First-principles data

compound; space group; system; functional; remark; volume per atom [A^3/atom]; observed
defect chalcopyrite HgIn2Te4; -; -; MACE-MPA-0+D3(BJ) (machine-learned potential); -; 35; volume 33.81 Å³/atom (diffraction)
Cd6Se5Te; R3; +1% uniaxial strain along [0001]; MACE-MPA-0 (machine-learned potential); -; 31; -
L12 FePd3; Pm-3m; +1.6% biaxial strain in the (110) plane; MACE-MPA-0 (machine-learned potential); -; 15; -
Au4NF; P-43m; at 5 GPa; PW91; -; 18; -
ordered Ga0.5Al0.5P; Cm; +1.6% biaxial strain in the (001) plane; DFT-PBE; -; 21; -
TiAl; P4/nmm; +3% uniaxial strain along [110]; PET-MAD-S 1.6 (machine-learned potential); doubtful: it relaxed to a cell whose proportions differ from the given one's by over 8%; 17; -
ordered In2S1.5Te1.5; C2/m; at 3 GPa; r2SCAN+D3(BJ); -; 25; -
TaVSe5; Pm; +2% biaxial strain in the (001) plane; PET-OMat-S+D3(BJ) (machine-learned potential); -; 28; -
MnN; Fm-3m; -; DFT-PBEsol; not the ground state; 8; -
Nb; Fm-3m; -; PET-OMat-S (machine-learned potential); -; 19; Nb (Im-3m): volume 18.56 Å³/atom (diffraction)
Fe2SiO4; Pnma; -; PBE+U; -; 11; volume 10.97 Å³/atom (293 K, diffraction)
Zr2NSe; R-3m; -; DFT-PBEsol; -; 16; -
NiO; R-3m; -; SevenNet-0 (machine-learned potential); -; 9; NiO (Fm-3m): volume 9.12 Å³/atom (diffraction)
ε-GaTe; -; -; DFT (LDA); -; 29; GaTe (C2/m): volume 29.94 Å³/atom (diffraction)
TaVO5; Cm; -; DFT-PBEsol; -; 13; TaVO5 (Pnma): volume 16.19 Å³/atom (diffraction)
ordered CeTe0.5S0.5; P4/mmm; +1% biaxial strain in the (100) plane; DFT-PBEsol; -; 27; -
TiSi; Cmmm; +1% biaxial strain in the (100) plane; vdW-DF2; -; 16; -
GeSi2; Cm; -0.75% uniaxial strain along [001]; GFN1-xTB (tight binding); -; 23; -
Ti4CN; I-4m2; -; DFT-PBEsol; -; 13; -
La2AlRuO6; P4/mmm; at 6 GPa; DFT (LDA); -; 11; -
beta-CoAl; -; -; MACE-MPA-0 (machine-learned potential); -; 12; -
ordered InSe0.125S0.125Te0.75; Cmm2; +3% uniaxial strain along [001]; DFT-PBE; -; 33; -
NaSnP; P6_3mc; +3% biaxial strain in the (10-10) plane; AM05; -; 27; -
ordered In0.5Ga0.5P0.75Sb0.25; Amm2; -2.4% uniaxial strain along [100]; MACE-MPA-0 (machine-learned potential); -; 26; -